Calculated properties

[r2SCAN] Th(AsO₄)Cl [C2/m, no. 12]: volume per atom = 17.2 Å³/atom
[r2SCAN+rVV10] SrLa₅Bi₆ [C2/m, no. 12]: volume per atom = 36.8 Å³/atom
[r2SCAN] YGaSn [I41md]: volume per atom = 24.2 Å³/atom
[r2SCAN+rVV10] C₁₈H₁₃FO₂ [P2₁, no. 4]: volume per atom = 9.4 Å³/atom
[r2SCAN+U] Li₂V₂F₇ [P1̄, no. 2]: volume per atom = 12.5 Å³/atom
[r2SCAN] BiTiTaO₆ [P3̄1c, no. 163]: volume per atom = 13.0 Å³/atom
[r2SCAN+rVV10] Ga(NO₂)(NO₃)₄ [C2, no. 5]: volume per atom = 12.1 Å³/atom; vs measured: volume = 12.78 Å³/atom (173 K, diffraction)
[r2SCAN+rVV10] C₁₆H₁₂N₂O₅ [P1̄, no. 2]: volume per atom = 9.4 Å³/atom